Measurements on Pb2CO3Br2 (P4/mbm) find a volume of 19.67 Å³/atom (diffraction). Pb2CO3Br2 (P4/mbm) was studied in PET-MAD-S 1.6 (machine-learned potential), where its volume equals 20 Å³/atom. Within PBEsol, GaAlO3 (R32) (R32 order with 29% unlike pairs) is found to have a density of 5.251 g/cm³, a mean distance to the nearest neighbour of 1.887 Å, a lattice constant a of 4.888 Å and a lattice constant c of 26.54 Å. monoclinic MoVTaSi$_6$ (P2, no. 3) (-2.4% (001) biaxial strain) was studied in AM05, where its density of states within about 0.2 eV of the Fermi level equals 0.351 states/eV per atom. Ru3Rh2Al5 (P4/mmm) (+2% biaxial strain in the (100) plane, other dimensions held) was studied in PBEsol, where its energy relative to the unstrained cell equals 15.65 meV/atom and its mean in-plane stress, positive in tension equals 9.070 GPa. hexagonal MoNbS$_4$ (P$\bar{6}$m2, no. 187) was studied in GFN1-xTB (tight binding), where its volume equals 17 Å³/atom. hexagonal MnFeP (P-62m) was studied in r2SCAN, where its volume equals 12 Å³/atom. Within MACE-MPA-0 (machine-learned potential), monoclinic NbTaO$_5$ (Pm, no. 6) (+0.75% (001) biaxial strain) (remark: doubtful) is found to have an energy relative to the unstrained cell of 2.103 meV/atom and a mean in-plane stress, positive in tension of 3.081 GPa. cubic Co$_7$Hf$_4$Ge$_6$ (Im$\bar{3}$m, no. 229) (+2.4% equibiaxial strain in (110), other strain components zero) was studied in PET-OMat-S (machine-learned potential), where its energy relative to the unstrained cell equals 19.78 meV/atom and its mean in-plane stress, positive in tension equals 8.719 GPa. V2NiGaN (P4/mmm) (on the lattice of Mn2NiGaN) was studied in PBE, where its density of states within about 0.2 eV of the Fermi level equals 0.485 states/eV per atom and its largest spin moment on one atom equals 0.000 μB. Within PBEsol, cubic Al$_3$ScN$_4$ (Pm$\bar{3}$m, no. 221) (+1% uniaxial deformation along [110]) (remark: without LO-TO splitting) is found to have a top optical phonon of 711 cm-1. Sn2GeSi5 (Cm) (+2.4% uniaxial strain along [001], other dimensions held) was studied in PBEsol, where its energy relative to the unstrained cell equals 4.695 meV/atom and its uniaxial stress, positive in tension equals 2.742 GPa. In the lab, CuGaS2 (chalcopyrite, I-42d) shows a density of 4.35 g/cm³. Within PBEsol, trigonal copper thiogallate (P3m1, no. 156) is found to have a lattice constant a of 3.750 Å, a lattice constant c of 6.167 Å, a density of 4.364 g/cm³ and a longest distance from S to its first shell of neighbours of 2.399 Å.